DFT results

## monoclinic bismuth oxyselenide (Bi$_{2}$O$_{2}$Se) (#15), (001) slab, 5.7 Å film
GGA-PBEsol results
E$_{vac}$ − E$_{CBM}$: 4.25 eV

## double perovskite Ba$_{2}$YOsO$_{6}$, Zr-on-Y substitution (Zr$_{\mathrm{Y}}$), 1 in 4
r²SCAN results
remark: not the ground state
calculated widest band gap in the vicinity of the Fermi level: 0.250 eV
calculated energy separation between the highest filled and lowest empty states: 0.000 eV

## tetragonal TaNbCrFe (#99)
PET-OMat-S (machine-learned potential) results
cell volume per atom: 14.6 Å^3/atom

## Zr2TiGeO8 (Imm2), (100) surface, 9.9 Å film
MVS results
E$_{vac}$ − E$_{CBM}$: 5.02 eV

## tetragonal MgScCo$_{4}$B$_{4}$ (#123), neutral B antisite on the Co site (B$_{\mathrm{Co}}$), 40-atom cell
rVV10 results
average DOS within approximately ±0.4 eV of the Fermi level: 0.469 states/eV per atom

## tetragonal NbPd$_{14}$Zn (#123), neutral Pd monovacancy (V$_{\mathrm{Pd}}$) (site 4 of 5), 32-atom cell, from the pure elements
r²SCAN results
formation energy: 1.23 eV

## tetragonal GaAl$_{3}$P$_{2}$As$_{2}$ (#115), In-on-Al substitution (In$_{\mathrm{Al}}$) (next to 4 As), 1 in 12
PET-OMAD-S+D3(BJ) (machine-learned potential) results
substitutional energy: 0.61 eV

## hexagonal NbMo$_{3}$C$_{2}$N$_{2}$ (#187), neutral C monovacancy (V$_{\mathrm{C}}$), 32-atom cell
r2SCAN+D3(BJ) results
average DOS within approximately ±0.4 eV of the Fermi level: 0.314 states/eV per atom

## 3R-ScCuO$_{2}$, Se-on-Cu substitution (Se$_{\mathrm{Cu}}$), 1 in 7
optB86b-vdW results
total spin magnetic moment of the cell: 0.999 μ_B
largest atomic spin magnetic moment: 0.251 μ_B

## cubic TaCo$_{4}$Ag (#216)
PBEsol+DMFT results
largest long-lived d-shell local moment in the paramagnetic state: 0.418 μ_B
largest instantaneous d-shell magnetic moment: 1.489 μ_B

## monoclinic lanthanum aluminum oxide (LaAlO$_{3}$) (#15)
HSE results
calculated direct band gap: 6.278 eV
experimental value: LaAlO3 (R-3c): band gap = 5.6 eV (single crystal, optical measurement)

## marcasite-type NiSe2 (Pnnm)
r²SCAN results
lattice parameter a: 4.891 angstrom
b-axis length: 6.002 angstrom
lattice parameter c: 3.651 angstrom
calculated density: 6.712 g/cm^3
mean NN distance: 2.438 angstrom
minimum nearest-neighbour distance: 2.438 angstrom
experimental value: a = 4.89, b = 5.96, c = 3.67 Å (X-ray powder diffraction, on the paper's own axes), density = 6.72 g/cm³ (kullerudite, calculated from X-ray cell)

## hexagonal YTiPt (#189)
r2SCAN+D3(BJ) results
cell volume per atom: 20.3 Å^3/atom

## cubic Y$_{2}$Pd$_{6}$B (#225)
r2SCAN+rVV10 results
average DOS within approximately ±0.4 eV of the Fermi level: 0.401 states/eV per atom

## rhombohedral Pt$_{3}$Pd$_{5}$ (#166), Au-on-Pd substitution (Au$_{\mathrm{Pd}}$) (site 3 of 3), 1 in 20
AM05 results
average DOS within approximately ±0.4 eV of the Fermi level: 1.640 states/eV per atom

## monoclinic In$_{3}$Ga$_{5}$P$_{2}$As$_{6}$ (#5), neutral Ga antisite on the In site (Ga$_{\mathrm{In}}$) (next to 3 As and 1 P), 32-atom cell, from the pure elements
PET-OMat-S (machine-learned potential) results
formation energy: -0.25 eV

## trigonal Mg$_{2}$B (#164), (11-20) slab, 9.4 Å film
r²SCAN results
mean NN distance: 2.395 angstrom
distance between the top and bottom atomic planes of the slab: 8.259 angstrom
minimum nearest-neighbour distance: 1.611 angstrom

## monoclinic Mg$_{3}$PdZn (#12), (110) slab, 8.7 Å film
r2SCAN+SOC results
WF: 3.51 eV

## tetragonal MgBeSn$_{2}$P$_{4}$ (#82)
r²SCAN results
effective mass of electrons: 0.26 m₀

## anti-CdI2-type ditantalum carbide
DFT-LDA results
average DOS within approximately ±0.4 eV of the Fermi level: 0.309 states/eV per atom

## orthorhombic KLiCu$_{2}$Cl$_{4}$ (#23)
HISS results
calculated E$_{gap}$: 4.41 eV

## triclinic Pb$_{2}$Sn$_{2}$S$_{3}$Te (#2)
r²SCAN results
cell volume per atom: 27.4 Å^3/atom

## monoclinic Ba$_{2}$CaMoO$_{6}$ (#12), S-on-O substitution (S$_{\mathrm{O}}$) (4-fold site), 1 in 18
HSE results
calculated widest band gap in the vicinity of the Fermi level: 2.635 eV
calculated energy separation between the highest filled and lowest empty states: 2.635 eV

## orthorhombic Ca$_{2}$Pd$_{3}$AgSb$_{4}$ (#21)
BEEF-vdW results
average DOS within approximately ±0.4 eV of the Fermi level: 0.403 states/eV per atom